Calculated properties

crystal, symmetry, method, cell volume per atom [Å3/atom], measured
D019 lanthanum trialuminide, -, r2SCAN+rVV10, 22.2, -
tetragonal barium titanate, P4mm, HSE, 12.9, "volume 12.81 Å³/atom (298 K, diffraction)"
Na2CdGe2Se6, Cc, r2SCAN-L, 27.8, "volume 27.11 Å³/atom (296 K, diffraction)"
cotunnite-type SnCl2, Pnma, vdW-DF3-opt2, 25.7, volume 26.49 Å³/atom (diffraction)
inverse Heusler Fe2CoSi, -, r2SCANh, 10.9, -
tetragonal triuranium silicide, -, vdW-DF-cx, 18.7, volume 19.77 Å³/atom (diffraction)
gold(III) chloride (AuCl3), P21/c, r²SCAN, 27.9, volume 26.81 Å³/atom (diffraction)
V5Si3, I4/mcm, LAK, 13.3, volume 13.21 Å³/atom (diffraction)
rock-salt CaO, Fm-3m, HSE06+D3, 13.3, "volume 13.94 Å³/atom (298 K, diffraction)"
melilite-type Sr2CdGe2OS6, -, HSEsol, 23.5, -
Sn2P2S6, Pc, vdW-DF3-opt2, 22.7, volume 22.86 Å³/atom (diffraction)
SmPd2Al3, P6/mmm, HSE, 17.8, volume 17.76 Å³/atom (diffraction)